Q: What does BEEF-vdW give for Cs2CaCl4 (I4/mmm)?
A: The V/N is 38.0 Å³/atom.

Q: What does DFT-r2SCAN give for ordered LiBa0.5Sr0.5Sb (P-3m1)?
A: The V/N is 30.0 Å³/atom.

Q: What does HISS give for MoWSi2C4 (P3m1)?
A: The V/N is 11.2 Å³/atom.

Q: What does DFT-HSE06 give for Sc2NbZn (P4/mmm)?
A: The V/N is 19.8 Å³/atom.

Task: estimate the PBEsol on HSE06 bands with spin–orbit coupling result for ZnGeN2 (I-42d).
Answer: mean mobility of electrons over crystal directions at room temperature 1119 cm²/Vs, electron mobility perpendicular to the c axis at room temperature 1086 cm²/Vs, μn (∥ c, T = 300 K) 1183 cm²/Vs, hole mobility at room temperature averaged over x, y and z 96.12 cm²/Vs, 300 K ab-plane hole mobility μh 77.41 cm²/Vs and c-axis hole mobility at room temperature 133.6 cm²/Vs
As measured, ZnGeN2 (alloy, P63mc) has an electron mobility of 17 cm²/(V s) (film, 295 K, Hall mobility, Hall effect). As measured, ZnGeN2 (phase not stated) has an electron mobility of 17 cm²/(V s) (298 K, Hall mobility, highest among MOCVD films on sapphire, unintentional n-type 2e18-2e19 cm-3).

Task: estimate the SCAN result for ZrCuSn (P-6m2).
Answer: density of states within about 0.4 eV of the Fermi energy 0.409 states/eV per atom

Task: estimate the vdW-DF2 result for GaAlSe2 (P-6m2).
Answer: directionally averaged hole effective mass (harmonic mean) 0.247 m0, G_VRH 14.06 GPa, Hill Young's modulus EH 35.45 GPa, C11 76.97 GPa and C12 19.82 GPa

Task: estimate the DFT-PBEsol result for Na2ScO6I (R-3).
Answer: K0 126 GPa

Task: estimate the r²SCAN+D3(BJ) result for Bi4SOSe2Cl4 (Cm) (uniaxially strained by +4.5% along [001]).
Answer: unit cell dimension a 22.69 Å, lattice parameter b 3.924 Å, c lattice constant 7.871 Å, calculated density 5.911 g/cm^3, average nearest-neighbor distance 2.596 Å and shortest Bi–neighbor distance in the first coordination shell 2.176 Å

Task: estimate the DFT-r2SCAN result for Sr2SeH2 (I4/mmm) (+6.75% shear strain between [110] and [001]) (remark: without LO-TO splitting).
Answer: highest-frequency Γ mode without LO–TO splitting 963 1/cm

Q: What does Stillinger-Weber (force field) give for Zn7Se4S2Te (Cm)?
A: The V/N is 22.8 Å³/atom.

Q: What does DFT-HSE06 give for MgCd2Se3 (Cmc21)?
A: The computed energy band gap is 2.22 eV.

Task: estimate the rVV10 result for Sb4O2S2TeSe (Cm) (+1% uniaxial strain along [010]) (remark: without LO-TO splitting).
Answer: highest-frequency Γ mode without LO–TO splitting 532 1/cm

Task: estimate the DFT-r2SCAN result for MgPb5 (P-62m).
Answer: lowest optical phonon frequency at Γ (imaginary shown as negative) 17.82 1/cm

Task: estimate the DFT-r2SCAN result for ordered Sc0.5Al0.5N (P3m1) (at a pressure of 5 GPa).
Answer: computed energy band gap 3.62 eV

Task: estimate the DFT-r2SCAN result for InGa3Ge4O14 (R-3m).
Answer: computed energy band gap 1.74 eV

Q: What does MVS give for ordered Mg0.5Cd0.5Se0.25Te0.75 (Fmm2)?
A: The electron effective mass is 0.22 m0.

Task: estimate the SCAN0 result for rhombohedral BaTiO3 (at a pressure of 10 GPa).
Answer: computed lowest direct bandgap 4.434 eV
As measured, BaTiO3 (tetragonal, P4mm) at ambient pressure has a smallest direct gap of 3.13 eV (single crystal, 298 K, from k^2 extrapolation, optical absorption edge).

Q: What does rVV10 give for ordered W0.5Mo0.5SSe (P-6m2)?
A: The V/N is 19.9 Å³/atom.

Task: estimate the DFT-r2SCAN result for SrRuIrGa2 (I-4m2).
Answer: enthalpy of formation -0.45 eV per atom

Task: estimate the DFT-PBEsol result for ZrPtGa (P63/mmc).
Answer: lowest optical phonon frequency at Γ (imaginary shown as negative) 59.68 1/cm

Task: estimate the MACE-MPA-0 (machine-learned potential) result for SrYB2O6 (R-3) (remark: without LO-TO splitting).
Answer: highest-frequency Γ mode without LO–TO splitting 1084 1/cm

Q: What does DFT-PBEsol give for ordered InP0.75Sb0.25 (P3m1)?
A: The G_VRH is 25.77 GPa, the Hill Young's modulus EH is 67.34 GPa, the C11 is 93.84 GPa, the C12 is 44.70 GPa, the C13 is 32.76 GPa and the C33 is 114.4 GPa.

Task: estimate the DFT-PBEsol result for Ti2ZnPb (P4/mmm).
Answer: density of states within about 0.2 eV of the Fermi energy 0.789 states/eV per atom, average band velocity magnitude at EF 3.577 10⁵ m/s, G_VRH 60.71 GPa, Hill Young's modulus EH 154.0 GPa, C11 159.3 GPa and C12 79.87 GPa